{"compound": "LaTi₂CoIr", "space_group": "Cmcm, orthorhombic", "method": "optPBE-vdW", "energy of formation [eV/atom]": -0.6}
{"compound": "NaPbTlBr6", "space_group": "P312", "method": "DD-r2SCANH", "calculated smallest direct gap [eV]": 3.238}
{"compound": "I2Br", "space_group": "C2", "system": "+3% uniaxial strain along [010]", "method": "rVV10", "energy relative to the unstrained cell [meV/atom]": 0.268, "uniaxial stress, positive in tension [GPa]": 0.082}
{"compound": "Sc₃Zr", "space_group": "Pmm2, orthorhombic", "method": "PBEsol", "calculated band gap [eV]": 0.0}
{"compound": "Y₂GeO₅", "space_group": "Cmc2₁, orthorhombic", "system": "on the lattice of Bi2GeO5", "method": "r²SCAN", "static permittivity": 16}
{"compound": "Sr₃CaO₄", "space_group": "Pm3̄m, cubic", "method": "PBEsol", "static permittivity": 63}
{"compound": "GaBrI₂", "space_group": "C2/m, monoclinic", "method": "r²SCAN", "remark": "doubtful", "hole mass (harmonic mean over directions) [m_e]": 1.772}
{"compound": "Ti₂TaPb", "space_group": "P4/mmm, tetragonal", "method": "PET-OMAD-S (machine-learned potential)", "elastic constant C44 [GPa]": 59.16, "Poisson's ratio (Hill average)": 0.342, "longitudinal speed of sound in a polycrystal [km/s]": 3.861, "transverse speed of sound in a polycrystal [km/s]": 1.891, "elastic Debye temperature [K]": 240.1}
{"compound": "hexagonal MnPtGa", "space_group": "P63/mmc", "method": "HSE06", "volume [Å³/atom]": 15, "measured": "volume = 15.08 Å³/atom (diffraction)"}
{"compound": "MgPt", "space_group": "P4/mmm, tetragonal", "method": "HSE06", "lowest optical phonon at the zone centre (negative if imaginary) [cm⁻¹]": 240.7}
{"compound": "MgAl₂GeN₄", "space_group": "I4̄2m, tetragonal", "method": "WC", "calculated band gap [eV]": 3.3}
{"compound": "Cd₃Mg₂Se₂Te₃", "space_group": "R3m, rhombohedral", "method": "PBEsol", "energy of formation [eV/atom]": -0.6}
{"compound": "In3AlSb4", "space_group": "Pm", "system": "on the lattice of Ga3AlSb4", "method": "PBEsol", "lowest optical phonon at the zone centre (negative if imaginary) [cm⁻¹]": -31.31}
{"compound": "Re3Ga", "space_group": "Fm-3m", "system": "on the lattice of Mn3Ga", "method": "HSE06", "calculated band gap [eV]": 0.0}
{"compound": "tetragonal LaVO₄", "system": "at 3 GPa", "method": "DD-r2SCANH+SOC", "calculated smallest direct gap [eV]": 5.707}
{"compound": "dreyerite (BiVO₄)", "system": "+2.25% biaxial strain in the (001) plane", "method": "vdW-DF-cx", "lowest optical phonon at the zone centre (negative if imaginary) [cm⁻¹]": 72.91}
{"compound": "Ta₅Pt", "space_group": "C2/m, monoclinic", "system": "+0.75% biaxial strain in the (100) plane", "method": "SevenNet-0 (machine-learned potential)", "volume [Å³/atom]": 18}
{"compound": "CdZn₅Se₆", "space_group": "R3m, rhombohedral", "method": "r2SCAN+rVV10", "calculated smallest direct gap [eV]": 1.432, "measured": "CdZn5Se6 (alloy, F-43m): band gap = 2.43 eV (295 K, free-exciton photoluminescence)"}
{"compound": "GeH", "space_group": "R-3m", "method": "rev-vdW-DF2", "volume [Å³/atom]": 17}
{"compound": "CdGa₂Se₄", "space_group": "P4̄2m, tetragonal", "method": "PET-OMat-S (machine-learned potential)", "volume [Å³/atom]": 27, "measured": "CdGa2Se4 (I-4): volume = 25.28 Å³/atom (diffraction)"}
{"compound": "Mg₅Se₂Te₃", "space_group": "I4̄m2, tetragonal", "system": "+0.8% uniaxial strain along [001]", "method": "r²SCAN", "mean transverse strain [%]": -0.316}
{"compound": "Ni₅Ge", "space_group": "Cmmm, orthorhombic", "method": "rev-vdW-DF2", "net moment [μB/atom]": 0.1}
{"compound": "Co₃Pt", "space_group": "Pm3̄m, cubic", "method": "AM05", "lowest optical phonon at the zone centre (negative if imaginary) [cm⁻¹]": 124.1}
{"compound": "Ga₃Al₂N₂P₃", "space_group": "I4̄m2, tetragonal", "method": "HSEsol", "calculated smallest direct gap [eV]": 0.722}